Simulation summary

We ran r²SCAN+rVV10 on the (001) face of Ge9Se16F4 [P1] (remark: from the mean of two unlike faces) and found that its semilocal electron affinity χ = E_vac − EC is 5.03 eV and its semilocal IP is 6.93 eV.
When Y2MgBe2Si2O10 [P21/c] is calculated with DFT-r2SCAN, the volume per atom is 10.7 Å3/atom.
We ran optB86b-vdW on PbBi2O4 [P1] and found that its mass density is 9.00 g/cm³ and its formation energy with respect to competing phases is 35 meV/atom.
When Y2MgCu2 [P4/mbm] is calculated with DFT-r2SCAN, the compression modulus is 65 GPa.
When YScRh2Te2 [I-42d] is calculated with DFT-PBEsol, the band gap temperature coefficient near 300 K at fixed lattice is -0.084 meV/K, the electronic dielectric constant calculated with PBEsol is 16.70, the PBEsol static relative permittivity εr is 21.4 and the average polar phonon energy (PBEsol) is 25 meV.
When the (211) surface of Ta3WNi2N [I41/amd] (no spin) is calculated with DFT-r2SCAN, the surface energy is 3.12 J/m^2.
We ran r²SCAN+rVV10 on the (100) face of defect chalcopyrite CdAl2Te4 and found that its surface energy is 0.55 J/m^2.
We ran DFT-r2SCAN on GdCo2AsN [Cmcm] and found that its compression modulus is 149 GPa.
When Ba2Au2Ge [Cmcm] is calculated with DFT-r2SCAN, the compression modulus is 38 GPa.
We ran DFT-r2SCAN on the (001) face of Pd4Pt4BiS [I4/mmm] and found that its surface energy is 0.07 J/m^2.
When HoErReB6 [Pbam] is calculated with r²SCAN+rVV10, the modulus of rigidity is 204 GPa and the E-modulus is 470 GPa.
We ran DFT-HSE06 on Sr3Ir2O7 [P2/c] and found that its calculated VBM–CBM gap is 1.34 eV. In experiments on Sr3Ir2O7 (phase not stated), the band gap is 0.18 eV (charge gap, approximate).
We ran DFT-r2SCAN on TaSi2P2SeS [Pnma] and found that its compression modulus is 34 GPa.
We ran DFT-r2SCAN on Hf7SnO16 [P1] and found that its volume per atom is 11.6 Å3/atom.
When LiBa2AgTe2F2 [P-4m2] is calculated with DFT-HSE06, the formation energy per atom is -2.33 eV atom⁻¹.
When Ca(BF4)2 [I-4m2] (pH: 7) is calculated with a Pourbaix diagram (r²SCAN, with tabulated energies of ions and oxides), the aqueous decomposition free energy ΔG_pbx at 1.23 V and pH 7 is 0.46 eV atom⁻¹, the mole fraction of constituent elements other than O and H leached or evolved as gas at 1.23 V, pH 7 is 100 % and the Pilling–Bedworth ratio for the O-containing solids formed at pH 7 and 1.23 V is 0.0.
We ran DFT-r2SCAN on NaY2Al3Hf2O12 [I41/acd] and found that its net magnetization is 0.00 μB/atom.
We ran a learned potential (on structures that it relaxed and DFT didn't) on ZrMnAl [Imma] (ion: Mn, by: vacancy, directions: 1) and found that its Em(V_Mn) along the lowest-barrier path (MLIP) is 0.87 eV.
When InAl3P4 [P63mc] is calculated with DFT-HSE06, the calculated smallest valence-to-conduction band separation at the same k-point is 2.32 eV.
We ran r²SCAN+rVV10 on Li4TiSe4 [Pnma] and found that its volume per atom is 21.8 Å3/atom.
When BaNiP2O7 [P21/c] is calculated with r²SCAN+U, the volume per atom is 13.4 Å3/atom.
When CaYScHfO6 [Pc] is calculated with DFT-HSE06, the net magnetization is 0.00 μB/atom.
When Li8HfO6 [R-3] is calculated with DFT-r2SCAN, the volume per atom is 8.8 Å3/atom.
We ran DFT-r2SCAN on the (100) face of LiGdSi2N4 [Pca21] and found that its surface energy is 2.03 J/m^2.
When MgIn2Se4 [Imma] is calculated with r²SCAN+rVV10, the volume per atom is 25.5 Å3/atom.
We ran DFT-r2SCAN on half-Heusler HfRhAs [F-43m] and found that its compression modulus is 165 GPa.
When a neutral Cu monovacancy in CuNiMn2S4 [I-42m] (Cu-rich) is calculated with DFT-r2SCAN, the formation energy is 1.21 eV.
When Nb15MoCo16Sn16 [I-43m] is calculated with DFT-r2SCAN, the net magnetization is 0.00 μB/atom.
When the (10-14) face of TlDyTe2 [R-3m] is calculated with r²SCAN+rVV10, the surface energy is 0.43 J/m^2.
We ran DFT-r2SCAN on Sc4C2SCl [R-3m] and found that its modulus of rigidity is 74 GPa and its E-modulus is 181 GPa.
We ran DFT-r2SCAN on Zr4O2N3 [R-3m] and found that its volume per atom is 12.0 Å3/atom.
We ran DFT-r2SCAN on the (110) face of Ga10Si2O19 [Cmc21] and found that its surface energy is 1.14 J/m^2.